With GGA-PBEsol, we obtain for a 2D slab of ordered Sn0.5Ge0.5Se2 (strained +1.2% along both in-plane axes) (remark: doubtful: the gap is so narrow that the bands may be inverted) an average electron effective mass of 0.36 m₀. Calculations on ordered Mg0.6Zn0.4O (#166) with r²SCAN yield an average electron effective mass of 0.36 m₀. With GGA-PBE, we obtain for GaN2Y (#164) an average electron effective mass of 0.24 m₀. Calculations on 15R-SZn (#160) (shear strain of +3.38% between the [1-100] and [0001] directions) with BLYP yield an average electron effective mass of 0.16 m₀. Experiment gives unstrained SZn (phase not stated) an electron mass of 0.28 m_e (300 K). With LDA, we obtain for orthorhombic GeMgN2 ((001) plane strained biaxially by -1%) an average electron effective mass of 0.27 m₀. With GGA-PBE, we obtain for LaLi2GaO4 (C2/m) (at 10 GPa) an average electron effective mass of 0.50 m₀. With GGA-PBEsol, we obtain for Ag4Cl3F (#123) ((110) plane strained biaxially by -0.5%) an average electron effective mass of 0.28 m₀. Calculations on CSi (#156) with revPBE yield an average electron effective mass of 0.36 m₀. Experiment gives CSi (α, P63mc) an electron mass of 0.6 m_e (averaged effective mass). Calculations on ordered CdS0.5Se0.5 (#156) ((11-20) plane strained biaxially by +0.75%) with GGA-PBEsol yield an average electron effective mass of 0.08 m₀. With r2SCAN+SOC, we obtain for BGaK2O4 (#216) an average electron effective mass of 0.44 m₀. With LDA, we obtain for H3MgTl (#221) an average electron effective mass of 0.24 m₀. With LDA+U, we obtain for O6SnSrTi2 (#123) (remark: doubtful) an average electron effective mass of 0.63 m₀. Calculations on Tl4Cl7 (R-3m) (at 4 GPa) with TPSS yield an average electron effective mass of 0.36 m₀. With LDA, we obtain for SrAu2S4 (I41/a) an average electron effective mass of 0.98 m₀. Calculations on ordered Mg0.5Zn0.5Si0.5Ge0.5O3 (#146) ((0001) plane strained biaxially by -1.5%) with GGA-PBE yield an average electron effective mass of 0.34 m₀. Calculations on Na6O8SiW (#3) ((100) plane strained biaxially by +1%) with LDA yield an average electron effective mass of 3.48 m₀. Calculations on InO6ScY2 (#146) ((10-10) biaxial strain, ε_∥ = -3%, ε_⊥ = 0) with GGA-PBEsol yield an average electron effective mass of 0.49 m₀. With LDA, we obtain for ordered Sc0.5In0.5N (#123) (uniaxial strain ∥ [110]: +0.5%) (remark: doubtful) an average electron effective mass of 0.23 m₀. Calculations on ordered Ge0.25Si0.75C (#156) (pressurized to 10 GPa) with GFN1-xTB (tight binding) yield an average electron effective mass of 0.50 m₀. Calculations on CdZn4Se5 (I-4m2) (-3% biaxial strain in the (100) plane, other dimensions held) with PBE+D3 yield an average electron effective mass of 0.10 m₀. Calculations on BaC2O6Zn (#166) with PBEsol+D3(BJ) yield an average electron effective mass of 0.67 m₀. With LDA, we obtain for PbSSeSn (#38) (uniaxial strain ∥ [100]: -1%) an average electron effective mass of 0.20 m₀. With GGA-PBE, we obtain for InN6Sc5 (#65) (shear strain of +4.5% between the [100] and [001] directions) (remark: doubtful: the gap is so narrow that the bands may be inverted) an average electron effective mass of 0.27 m₀. With PBE+D3(BJ), we obtain for γ-InSe (remark: doubtful: the gap is so narrow that the bands may be inverted) an average electron effective mass of 0.06 m₀. When it is measured, the electron mass is 0.138 m_e (gamma polytype, rhombohedral, in the basal plane, cyclotron mass measurement).